DFT results

Compound; Symmetry; System; Theory; Remark; Result; experimental value
YMn7O12; Im-3; -; PBE+U; -; largest single-site spin moment (m_max) 4.070 Bohr magnetons; -
MnNiF4; Cmmm; +2% (001) biaxial strain; PBE+U; -; largest single-site spin moment (m_max) 4.470 Bohr magnetons; -
KCoF3; P4/mmm; at 1.5 GPa; HSE06; -; largest single-site spin moment (m_max) 2.772 Bohr magnetons; KCoF3 (P4/mmm) at ambient pressure: ordered moment = 3.33 μB (powder, for Co, neutron diffraction)
CsTlCrO3; Cmcm; -; PBE+U; -; largest single-site spin moment (m_max) 2.050 Bohr magnetons; -
manganese bromide (MnBr2); C2/m; +1.6% (001) biaxial strain; MS2; -; largest single-site spin moment (m_max) 4.486 Bohr magnetons; unstrained MnBr2 (CdI2 type, P-3m1): ordered moment = 5 μB (for Mn)
Gd3Ru8B2C4; Fmmm; -; PBE+U; -; largest single-site spin moment (m_max) 6.930 Bohr magnetons; -
Zn2Ta2CrO8; C2/c; -; PBE+U; -; largest single-site spin moment (m_max) 3.710 Bohr magnetons; -
VSnSe4; P-3m1; uniaxial strain ∥ [11-20]: +1.5%; HSE06; -; largest single-site spin moment (m_max) 1.521 Bohr magnetons; -
Rb2MnS2; Ibam; -; PBEsol; -; largest single-site spin moment (m_max) 4.102 Bohr magnetons; -
GdFe4As2; P4_2/mnm; -; PBE+U; -; largest single-site spin moment (m_max) 6.970 Bohr magnetons; -
CdCoMnO4; Pmmn; -; r²SCAN; -; largest single-site spin moment (m_max) 2.960 Bohr magnetons; -
sodium chromite (NaCrO2); C2/m; -; revTPSS; -; largest single-site spin moment (m_max) 2.729 Bohr magnetons; -
Ba2CoP3; P21/c; -; PBE; -; largest single-site spin moment (m_max) 0.000 Bohr magnetons; -
CrPSe4; -; sheet, +3% biaxial strain in its plane; PBEsol; -; "largest single-site spin moment (m_max) 2.835 Bohr magnetons; energy relative to the unstrained structure 12.38 meV/atom; mean in-plane stress (σ_xx + σ_yy)/2 (negative in compression) 1.752 N/m"; -
Ba2TiRuO6; P4/mmm; -1.5% biaxial strain in the (001) plane, other dimensions held; PBE; doubtful; largest single-site spin moment (m_max) 0.048 Bohr magnetons; -
titanium difluoride (TiF2); Fm-3m; -; r2SCAN+rVV10; -; largest single-site spin moment (m_max) 1.716 Bohr magnetons; -
Cr2Se3; R-3; -; r²SCAN; -; largest single-site spin moment (m_max) 2.643 Bohr magnetons; ordered moment = 2.6 μB (for Cr, 6.5 K, quoted from the magnetic structure study of Adachi et al.)
rutile-type ferrous fluoride; -; -; PBE; -; largest single-site spin moment (m_max) 3.603 Bohr magnetons; ordered moment = 4 μB (for Fe, 23 K)
Ba2FeSnO6; P4/mmm; uniaxial strain ∥ [001]: -0.75%; PBE; -; largest single-site spin moment (m_max) 3.124 Bohr magnetons; -
TaRuCoPt; P4mm; -; MS2; doubtful; largest single-site spin moment (m_max) 1.454 Bohr magnetons; -
rutile manganese dioxide; -; -; r²SCAN; -; largest single-site spin moment (m_max) 2.376 Bohr magnetons; ordered moment = 2.34 μB (for Mn)
FeZn3O4; Pmn2_1; -; PBE+U; -; largest single-site spin moment (m_max) 3.710 Bohr magnetons; -
Sr2ScCoO5; Ima2; -; r²SCAN; -; largest single-site spin moment (m_max) 2.860 Bohr magnetons; -
V2SSe3; -; sheet, on the lattice of W2SSe3; PBEsol; -; largest single-site spin moment (m_max) 0.829 Bohr magnetons; -